DFT results

We ran r2SCAN meta-GGA on Cu2SiO4 (I-42d) (remark: doubtful) and found that its volume is 11.2 Å³ per atom. We ran DFT (PBEsol) on KRhSe2 (R3m) (+1.5% equibiaxial strain in (0001)) and found that its volume is 22.8 Å³ per atom. We ran DFT (PBEsol) on Cu2MgSiSe2Te2 (Fmm2) and found that its volume is 24.2 Å³ per atom. Experimentally, NaO3 (Imm2) has a volume of 13.33 Å³/atom (diffraction). When NaO3 (P2_1) is calculated with HSE06 hybrid DFT (remark: doubtful: it relaxed to a cell whose proportions differ from the given one's by over 8%), the volume is 13.6 Å³ per atom. We ran r2SCAN meta-GGA on InHgF3 (Pm-3m) and found that its volume is 18.7 Å³ per atom. When In3Al2NAs4 (R3m) is calculated with DFT (PBEsol), the volume is 23.2 Å³ per atom. We ran DFT-LDA on WNbS2Se2 (R3m) and found that its volume is 18.7 Å³ per atom. When MgCd2WO6 (R3) (at 2.5 gigapascals) is calculated with DFT (PBEsol), the volume is 11.4 Å³ per atom. We ran r2SCAN+D3(BJ)-ATM on Zr3S5Te (P3m1) and found that its volume is 24.2 Å³ per atom. We ran DFT-LDA on Y2AsBi (P4/nmm) and found that its volume is 29.6 Å³ per atom. When Sr4Ga2Al (R-3m) is calculated with DFT (PBEsol), the volume is 32.4 Å³ per atom. We ran HSE06 hybrid DFT on Ti2SiGeO8 (I-4m2) and found that its volume is 10.0 Å³ per atom. When ordered Ba0.25Ca0.75Si2 (R32) is calculated with HISS, the volume is 22.3 Å³ per atom. We ran r2SCAN meta-GGA on Ti3GaN4 (Pm-3m) and found that its volume is 9.6 Å³ per atom. When Cs2K2Cd4AsP3 (Cm) is calculated with DFT (PBEsol), the volume is 29.9 Å³ per atom. We ran HSE06 hybrid DFT on RbNa2H2F (I4/mmm) and found that its volume is 18.3 Å³ per atom. When LaTaNbIr2 (I-4m2) is calculated with DFT (PBEsol), the volume is 20.8 Å³ per atom. When Ba10CaLa (I4/mmm) (+1% equibiaxial strain in (100)) is calculated with r2SCAN meta-GGA, the volume is 60.7 Å³ per atom. When ordered Cu5Sn0.5Ge0.5 (C2/m) (at 3 gigapascals) is calculated with DFT (PBEsol), the volume is 12.2 Å³ per atom. We ran SCAN+rVV10 on Pb2AlNbO6 (Pmm2) and found that its volume is 12.2 Å³ per atom. When SrScAgTe3 (Cmcm) is calculated with r2SCANh, the volume is 29.3 Å³ per atom. When Ta2Al3Sn (Fmmm) is calculated with optB88-vdW, the volume is 22.2 Å³ per atom. When Sr3SSe2 (Immm) is calculated with r2SCAN+D3(BJ)+SOC, the volume is 29.2 Å³ per atom. We ran AM05 on IrNiSn4 (P4/mmm) and found that its volume is 20.4 Å³ per atom.